## Li2SnPbI6 in P4/mmm
DFT (PBE) results
cell volume per atom: 50 Å3/atom

## Hf6BSnSi in P-6
r2SCAN meta-GGA results
density of states N(E) averaged over approximately EF ± 0.2 eV: 0.426 states/eV per atom

## HfTeO4 in Cmmm
HSE06@PBE results
calculated band-gap energy: 2.3 eV

## Li2Si2O5 in I41/a
DFT (PBEsol) results
enthalpy of formation: -2.6 eV per atom
experimental value: Li2Si2O5 (phase not stated): formation enthalpy = -2560.9 kJ/mol (single crystal, 298.15 K, solution calorimetry)

## PdNiGe2 in Pmn21, -0.8% biaxial strain in the (010) plane
LAK results
density of states N(E) averaged over approximately EF ± 0.2 eV: 0.283 states/eV per atom
energy difference ΔE with respect to the unstrained lattice: 1.043 meV per atom
mean in-plane stress σ∥ (positive = tensile): -1.187 GPa

## VHfZrNbO8 in I-4, pressure: 4.5 GPa
r2SCAN meta-GGA results
cell volume per atom: 11 Å3/atom

## BaBi2 in P6/mmm
DFT (PBE) results
remark: doubtful
density of states N(E) averaged over approximately EF ± 0.2 eV: 0.689 states/eV per atom
average electron speed at the Fermi level: 5.368 10⁵ m/s

## GeSi2N4 in Cc
DFT (PBEsol) results
CBM effective mass: 0.56 m_0

## TaMoO4, sheet, +1.5% biaxial strain in its plane
RPBE results
WF: 7.4 eV

## Al6P5As in R3
vdW-DF-cx results
cell volume per atom: 21 Å3/atom

## WSSe in P-6m2
PBE0 results
calculated band-gap energy: 2.0 eV
experimental value: WSSe (P3m1): optical gap = 1.84 eV (film, 1 layer, photoluminescence band centre)

## Cs2YAgF6 in Fm-3m
HSE06@PBE results
calculated band-gap energy: 5.4 eV